Computed values

crystal & symmetry & system & method & remark & average volume per atom [Å³/atom] & experiment \\
\hline
Te$_4$Ti$_5$ & #87 & pressurized to 2 GPa & DFT-PBE & - & 21.0 & Te4Ti5 (I4/m) at ambient pressure: volume = 21.65 Å³/atom (diffraction) \\
AlC$_2$W$_3$ & #194 & - & DFT-PBE & - & 12.6 & - \\
AlB$_3$Sb$_4$ & #12 & - & PBE+D3(BJ) & - & 19.9 & - \\
MoCr3O8 & Cmmm & at 3 GPa & DFT-PBE & - & 10.1 & - \\
Fe$_3$GeSn & #160 & -2.25% isotropic strain within the (0001) plane & MACE-MPA-0 (machine-learned potential) & - & 14.5 & - \\
ordered Mg$_{0.8}$Cd$_{0.2}$O & #71 & pressurized to 2 GPa & DFT-PBEsol & - & 10.1 & - \\
Al$_3$As$_2$P & #156 & +2.4% isotropic strain within the (0001) plane & PBE+D3(BJ) & - & 22.7 & - \\
Heusler MnFe2Al & Fm-3m & - & PET-OMat-S (machine-learned potential) & not the ground state & 11.5 & - \\